{"compound": "TiAu4Ag", "space_group": "C2/m, No. 12", "system": "on the lattice of HfAu4Ag", "method": "LDA (VWN)", "calculated band-gap energy [eV]": 0.0}
{"compound": "TaVMn2", "space_group": "Cmmm, No. 65", "method": "AM05", "average DOS within approximately ±0.4 eV of the Fermi level [states/eV per atom]": 0.501}
{"compound": "D022 vanadium trialuminide", "space_group": "I4/mmm, No. 139", "system": "+1% biaxial strain in the (110) plane, other dimensions held", "method": "DFT-HSE06", "lowest optical phonon frequency at Γ (imaginary shown as negative) [1/cm]": 219.5}
{"compound": "Zr2Sn3S7Se3", "space_group": "P3m1", "method": "rVV10", "remark": "without LO-TO splitting", "highest-frequency Γ mode without LO–TO splitting [1/cm]": 325}
{"compound": "Hg2Zn3S2Se3", "space_group": "R3m, No. 160", "method": "PET-OMat-S (machine-learned potential)", "stiffness matrix element C44 [GPa]": 19.77, "ν_VRH": 0.319, "longitudinal sound speed in the polycrystalline material [km s⁻¹]": 3.685, "transverse acoustic velocity v_T in polycrystalline form [km s⁻¹]": 1.901, "Debye temperature derived from elastic moduli [K]": 217.0}
{"compound": "CdYZn4", "space_group": "P6/mmm, No. 191", "system": "on the lattice of MgYZn4", "method": "DFT-PBEsol", "ρ(300 K) [μΩ-cm]": 27}
{"compound": "Cu2ZnSiS2Se2", "space_group": "Fmm2, No. 42", "method": "DFT-PBEsol", "lowest optical phonon frequency at Γ (imaginary shown as negative) [1/cm]": 68.77}
{"compound": "Pb3S4", "space_group": "Pbam, No. 55", "method": "DFT-r2SCAN", "cell volume per atom [Å³ per atom]": 27}
{"compound": "TaRuN2", "space_group": "Pmm2, No. 25", "method": "DFT-PBEsol", "heat of formation [eV per atom]": -0.4}
{"compound": "PbNbO3", "space_group": "Pm-3m, No. 221", "method": "DFT (LDA)", "remark": "without LO-TO splitting", "highest-frequency Γ mode without LO–TO splitting [1/cm]": 592}
{"compound": "Ga2GeSe", "space_group": "I-42d, No. 122", "system": "at 6 GPa", "method": "PBEsol+D3(BJ)", "cell volume per atom [Å³ per atom]": 21}
{"compound": "CsKBe2Br6", "space_group": "Cm, No. 8", "method": "SevenNet-l3i5 (machine-learned potential)", "cell volume per atom [Å³ per atom]": 35}
{"compound": "Cs2Na3AgF6", "space_group": "C2, No. 5", "method": "DFT-PBEsol", "ε(0)": 8}
{"compound": "TiNBr", "space_group": "R-3m", "system": "-1% uniaxial strain along [11-20]", "method": "optB88-vdW", "lowest optical phonon frequency at Γ (imaginary shown as negative) [1/cm]": 80.73}
{"compound": "gamma-MoC", "space_group": "P-6m2", "system": "-2% biaxial strain in the (0001) plane", "method": "HSE03", "cell volume per atom [Å³ per atom]": 10}
{"compound": "KNaMg2Bi2", "space_group": "P4mm, No. 99", "method": "DFT (LDA)", "remark": "doubtful: the gap is so narrow that the bands may be inverted", "directionally averaged hole effective mass (harmonic mean) [m0]": 0.069}
{"compound": "Ag3AsSe4", "space_group": "P-43m", "method": "TPSS", "average DOS within approximately ±0.2 eV of the Fermi level [states/eV per atom]": 0.474}
{"compound": "SrGa2P2", "space_group": "P63/mmc, No. 194", "method": "DFT (LDA)", "cell volume per atom [Å³ per atom]": 21}
{"compound": "Ca3SiO", "space_group": "Imma, No. 74", "system": "-1% biaxial strain in the (001) plane", "method": "SCAN0", "calculated minimum direct energy gap [eV]": 1.240, "experiment": "unstrained Ca3SiO (Imma): band gap = 0.87 eV (powder, diffuse reflectance)"}
{"compound": "SnGe3C2", "space_group": "P3m1", "system": "-0.8% biaxial strain in the (0001) plane", "method": "OFR2", "calculated band-gap energy [eV]": 0.0}
{"compound": "VRh3", "space_group": "Pm-3m, No. 221", "system": "-2.4% uniaxial strain along [001]", "method": "HISS", "average DOS within approximately ±0.2 eV of the Fermi level [states/eV per atom]": 0.350, "average Fermi velocity [10⁵ m/s]": 6.991, "energy difference ΔE with respect to the unstrained lattice [meV per atom]": 8.450, "uniaxial stress (+ tensile, − compressive) [GPa]": -8.672}
{"compound": "PdAl2F6", "space_group": "Fm-3m", "system": "on the lattice of PdTl2F6", "method": "DFT-PBEsol", "remark": "without LO-TO splitting", "highest-frequency Γ mode without LO–TO splitting [1/cm]": 578}
{"compound": "Cu2OSe", "space_group": "Cc, No. 9", "method": "DFT-HSE06", "remark": "doubtful: a missing or small moment may come from starting with too little spin, or none", "calculated band-gap energy [eV]": 0.0}
{"compound": "CrCo2", "space_group": "Immm, No. 71", "method": "DFT-r2SCAN", "remark": "doubtful", "bulk modulus [GPa]": 111}